{"formula": "alpha-cristobalite-like carbon dioxide", "sg": "P4₁2₁2", "xc": "PBE+D3", "volume [Å³/atom]": 7.6, "experiment": "CO2 (Pa-3): volume 14.82 Å³/atom (150 K, diffraction)"}
{"formula": "GeSiO4", "sg": "I41/amd", "xc": "SevenNet-l3i5 (machine-learned potential)", "volume [Å³/atom]": 9.5}
{"formula": "ordered Cd₀.₅Hg₀.₅ZnPBr", "sg": "Pmm2", "xc": "PET-OMAD-S (machine-learned potential)", "volume [Å³/atom]": 25.8}
{"formula": "MoSeTe", "sg": "Pmma", "xc": "PBE+D3(BJ)", "volume [Å³/atom]": 22.0}
{"formula": "La₄ScAlLu₂O₁₂", "sg": "Cm", "xc": "PBE", "volume [Å³/atom]": 14.4}
{"formula": "Hf₂TiC₃", "sg": "Immm", "xc": "PBEsol", "volume [Å³/atom]": 11.5}
{"formula": "PdFe₃", "sg": "Fm3̄m", "xc": "PBEsol", "volume [Å³/atom]": 12.4, "experiment": "PdFe3 (Pm-3m): volume 13.91 Å³/atom (diffraction)"}
{"formula": "calcium carbodiimide", "sg": "R3̄m", "xc": "SevenNet-0 (machine-learned potential)", "volume [Å³/atom]": 14.9, "experiment": "volume 14.54 Å³/atom (diffraction)"}
{"formula": "Hf3TiSi2Ge2", "sg": "Fmmm", "xc": "PBE", "volume [Å³/atom]": 17.8}
{"formula": "Cs4SnGeI7Cl5", "sg": "P1", "xc": "PET-OMAD-S (machine-learned potential)", "volume [Å³/atom]": 37.9}
{"formula": "PtPdAuIn", "sg": "Pmm2", "xc": "PET-MAD-S 1.6 (machine-learned potential)", "volume [Å³/atom]": 16.9}
{"formula": "CoFe", "sg": "C2/m", "xc": "MEAM (force field)", "volume [Å³/atom]": 11.4, "experiment": "CoFe (Pm-3m): volume 11.66 Å³/atom (diffraction)"}
{"formula": "Cs₄PF", "sg": "Pmn2₁", "xc": "WC", "volume [Å³/atom]": 42.4}
{"formula": "ordered Sc₀.₃₇₅Ga₀.₁₂₅Al₀.₅N", "sg": "R3̄m", "xc": "PET-OMat-S (machine-learned potential)", "volume [Å³/atom]": 9.8}
{"formula": "orthorhombic platinum monosilicide", "xc": "PBEsol", "volume [Å³/atom]": 14.9, "experiment": "volume 14.95 Å³/atom (diffraction)"}
{"formula": "CaPtGa", "sg": "Pnma", "xc": "PBEsol", "volume [Å³/atom]": 19.4, "experiment": "volume 20.14 Å³/atom (diffraction)"}
{"formula": "antifluorite Li2S", "sg": "Fm-3m", "xc": "PBE+D3(BJ)", "volume [Å³/atom]": 14.8, "experiment": "volume 15.62 Å³/atom (diffraction)"}
{"formula": "wurtzite gallium(III) antimonide", "sg": "P6₃mc", "xc": "SevenNet-l3i5 (machine-learned potential)", "volume [Å³/atom]": 29.8}
{"formula": "HgIn2S4", "sg": "Fd-3m", "xc": "PBEsol", "volume [Å³/atom]": 23.0, "experiment": "volume 22.57 Å³/atom (diffraction)"}
{"formula": "CaCu5-type SrCu₅", "xc": "r²SCAN", "volume [Å³/atom]": 15.7, "experiment": "volume 16.21 Å³/atom (diffraction)"}
{"formula": "SnGe", "sg": "F-43m", "xc": "PBE", "volume [Å³/atom]": 29.9}
{"formula": "CaC2-type lanthanum carbide", "xc": "PET-OMat-S (machine-learned potential)", "volume [Å³/atom]": 17.1, "experiment": "volume 16.95 Å³/atom (diffraction)"}
{"formula": "Bi₃SbSeTe₅", "sg": "Cm", "xc": "PBE", "volume [Å³/atom]": 35.4}
{"formula": "AlIr", "sg": "R3̄m", "xc": "PET-MAD-S 1.6 (machine-learned potential)", "volume [Å³/atom]": 14.2}
{"formula": "FeSe", "sg": "P4/nmm", "xc": "rev-vdW-DF2", "remark": "doubtful", "volume [Å³/atom]": 18.1, "experiment": "volume 19.65 Å³/atom (293 K, diffraction)"}
{"formula": "InBP₂", "sg": "R3m", "xc": "r²SCAN", "volume [Å³/atom]": 18.3}
{"formula": "ordered PdGe₀.₂₅Si₀.₇₅", "sg": "Pm", "xc": "PBEsol", "volume [Å³/atom]": 14.9}
{"formula": "3C-germanium carbide", "xc": "GFN1-xTB (tight binding)", "volume [Å³/atom]": 12.4}
{"formula": "Pb4Sn2S4TeSe", "sg": "C2", "xc": "PBE", "volume [Å³/atom]": 28.7}
{"formula": "Lu₂SO₂", "sg": "Ima2", "xc": "PBEsol+D3", "volume [Å³/atom]": 15.9}
{"formula": "ordered ZnSe₀.₂₅S₀.₇₅", "sg": "P4̄3m", "xc": "MACE-MPA-0 (machine-learned potential)", "volume [Å³/atom]": 21.1}
{"formula": "V₂CO₂", "sg": "I4̄m2", "xc": "PBE+D3(BJ)", "volume [Å³/atom]": 11.9}